Calculated properties

1. ordered TiSi₀.₇₅Ge₀.₂₅ [Fmmm, #69], +1.2% uniaxial strain parallel to [001]: r²SCAN volume 15 Å³/atom
2. Cd₃SSeTe [P3m1, #156], -1.5% biaxial strain parallel to (0001): Stillinger-Weber (force field) (remark: without LO-TO splitting) highest zone-center phonon frequency 357 cm-1
3. ordered Ga₀.₅Al₀.₅N [P3m1, #156], under biaxial strain of -3% in the (0001) plane, other dimensions fixed: GLLB-SC mean electron effective mass 0.28 m_e
4. ordered In₀.₅Al₀.₅P₀.₂₅Sb₀.₇₅ [Pmm2, #25]: PBEsol transverse speed of sound in a polycrystal 2.347 km/s, elastic Debye temperature 252.8 K
5. SiO2 [P6222]: GW (G₀W₀@PBE) calculated band gap 8.7 eV; vs experiment: SiO2 (quartz, P3121): band gap 9.0 eV (approximate)
6. ordered KSnP₀.₅Sb₀.₅ [P3m1, #156]: GW (G₀W₀@PBE) calculated smallest direct gap 0.424 eV
7. WSb₂ [Fdd2, #43]: LDA calculated band gap 0.0 eV
8. ordered Ta₀.₅Nb₀.₅SiC₂ [P3m1, #156], P3m1-ordered, unlike-pair fraction 10%: PBEsol density of states within about 0.4 eV of the Fermi level 0.289 states/eV per atom, energy relative to the P3m1 order with 40% unlike pairs -88.44 meV/atom
9. wurtzite zinc oxide [P6₃mc, #186]: BLYP+D3(BJ) (remark: without LO-TO splitting) highest zone-center phonon frequency 555 cm-1; vs experiment: highest zone-centre phonon 552 cm⁻¹ (the silent B1 mode, at 10 K, by inelastic neutron scattering, on a single crystal)
10. Ce₂ZrO₆ [Immm, #71]: CHGNet 0.3.0 (machine-learned potential) volume 13 Å³/atom
11. TaNbN2 [Amm2]: MACE-MPA-0 (machine-learned potential) volume 11 Å³/atom
12. ordered Ge₀.₂₅Si₀.₇₅O₂ [Immm, #71]: r²SCAN (remark: without LO-TO splitting) highest zone-center phonon frequency 938 cm-1